Ta$_{5}$Ge in P2/m
functional: r²SCAN
total magnetic moment per atom: 0.00 μB/atom

(1 0 0) Cu$_{3}$Li$_{7}$Na$_{4}$SiTe$_{9}$ surface in C222$_{1}$
functional: r²SCAN
surface energy per unit area: 0.22 J m⁻²

Mo$_{2}$Sb$_{3}$P$_{2}$ in P1
functional: r²SCAN+rVV10
formation energy per atom: -0.36 eV per atom

CuKS in Cmcm
functional: HSE
theoretical smallest direct gap: 2.67 eV

GeWO4 in Pnna
functional: r²SCAN
crystal density: 6.75 g/cm3
energy above the convex hull of competing phases: 74 meV atom⁻¹
cohesive energy: 5.78 eV per atom

CoFe$_{2}$Mn$_{2}$ in R3m
functional: r²SCAN
incompressibility: 130 GPa

Cr$_{2}$Nb$_{2}$C$_{3}$ in R-3m
functional: r²SCAN
incompressibility: 192 GPa

V$_{3}$SnO$_{9}$ in Cc
functional: r²SCAN+U
incompressibility: 40 GPa

Ti$_{4}$Cr$_{3}$Li$_{11}$O$_{18}$ in C2/m
functional: r²SCAN+U
crystal density: 3.72 g/cm3
energy above the convex hull of competing phases: 17 meV atom⁻¹

FePO$_{4}$ in P-1
functional: r²SCANh
volume: 13.0 Å3/atom
measured: FePO4 (P3121): volume = 13.94 Å³/atom (diffraction)

RuAu$_{2}$O$_{5}$ in P2$_{1}$/c
functional: r²SCAN+rVV10
largest atomic magnetic moment: 0.99 μ_B
volume magnetization μ$_{0M}$: 0.00 T
magnitude of the spin polarization at the Fermi level: 0.00 %
energetic preference for ferromagnetism over the lowest-lying alternative ordering: -63 meV per magnetic atom

NaCuNi3O8 in R-3m
functional: HSE
total magnetic moment per atom: 0.00 μB/atom

VAgCs$_{2}$S$_{4}$ in Fddd
functional: HSE
formation energy per atom: -1.10 eV per atom

RuTiO$_{4}$ in I4$_{1}$md
functional: r²SCANh
theoretical band gap: 0.98 eV

PdMn$_{2}$ in Cmmm
functional: r²SCAN
crystal density: 8.10 g/cm3
cohesive energy: 3.87 eV per atom
D(E$_{F}$): 0.434 per eV per atom

HgZn3Se4 in I-42m
functional: r²SCAN+rVV10
total magnetic moment per atom: 0.00 μB/atom